monoclinic Sn2GeSi5C4 (Pm) by PBEsol → V/N 15.2 Å³ per atom
orthorhombic Cd3ZnSe4 (Pmm2) by PET-OMat-S+D3(BJ) (machine-learned potential) → V/N 27.1 Å³ per atom
triclinic Zn4SnSiGe2N8 (P1) by PBE+D3(BJ) → V/N 11.8 Å³ per atom
3R-MoTe2 by LDA → V/N 24.9 Å³ per atom; vs measured: MoTe2 (P63/mmc): volume 24.96 Å³/atom (diffraction)
Al2GaSb3 (Cc) by PBE → V/N 30.1 Å³ per atom
monoclinic Hf3ZrSe3STe4 (Cm) by PBE+D3(BJ) → V/N 26.4 Å³ per atom
NaCl-type CaTe by PBE → V/N 32.7 Å³ per atom; vs measured: volume 31.93 Å³/atom (diffraction)
YSc4AlN6 (C2/m) by PBE → V/N 11.7 Å³ per atom
tetragonal Nb3C2 (P4/mbm) by PBEsol → V/N 11.8 Å³ per atom
RbCaCl3 (Pm-3m) by LDA → V/N 28.5 Å³ per atom
Sr2ZrPbO6 (P4/mbm) by PBE → V/N 14.7 Å³ per atom
trigonal TaVC (P3m1) by PBE → V/N 12.5 Å³ per atom
trigonal Si2CGe (P3m1) by WC → V/N 15.3 Å³ per atom
β-Sn3N4 (P63/m) by MACE-MPA-0 (machine-learned potential) → V/N 17.1 Å³ per atom
orthorhombic ScNiSi (Pnma) by PBE → V/N 15.0 Å³ per atom; vs measured: volume 14.81 Å³/atom (diffraction)
CuAlHfTiO6 (R3) by LDA → V/N 9.9 Å³ per atom
orthorhombic Bi2Se3 (Pnma) by PET-OMat-S (machine-learned potential) → V/N 30.3 Å³ per atom; vs measured: volume 28.11 Å³/atom (diffraction)
SiSn (F-43m) by PBE → V/N 27.9 Å³ per atom
Sc3InAl2N6 (C2/m) by PBEsol → V/N 10.5 Å³ per atom
orthorhombic NiGe (Pnma) by r2SCAN → V/N 13.3 Å³ per atom; vs measured: volume 13.40 Å³/atom (diffraction)
monoclinic ZrNb2Ga9 (C2/m) by PBE → V/N 16.7 Å³ per atom
monoclinic InAl3AsPSb2 (Cm) by SevenNet-l3i5 (machine-learned potential) → V/N 27.5 Å³ per atom
cubic LaAlO3 (Pm-3m) by PBE → V/N 11.1 Å³ per atom; vs measured: volume 11.08 Å³/atom (diffraction)
monoclinic NbSe2Br2 (C2/m) by PBE+D3(BJ) → V/N 25.1 Å³ per atom; vs measured: volume 25.58 Å³/atom (293 K, diffraction)
orthorhombic GeSiO4 (Cmmm) by MACE-MPA-0 (machine-learned potential) → V/N 8.9 Å³ per atom
monoclinic ZnCdSe2O6 (P2_1/c) by PBEsol → V/N 12.3 Å³ per atom
trigonal B6N3AsP2 (P31m) by GFN1-xTB (tight binding) → V/N 9.2 Å³ per atom
cubic Ge5C3 (P-43m) by LDA → V/N 14.1 Å³ per atom
monoclinic YScTa2O8 (P2) by PBE → V/N 12.5 Å³ per atom
eta-AuSn4 (Ccce) by PBEsol → V/N 24.8 Å³ per atom; vs measured: AuSn4 (Aea2): volume 24.84 Å³/atom (diffraction)
ThAs (Fm-3m) by PET-MAD-S 1.6 (machine-learned potential) → V/N 27.2 Å³ per atom; vs measured: volume 26.62 Å³/atom (diffraction)
tetragonal SnSi5C2 (P-42m) by PET-OMat-S (machine-learned potential) → V/N 16.0 Å³ per atom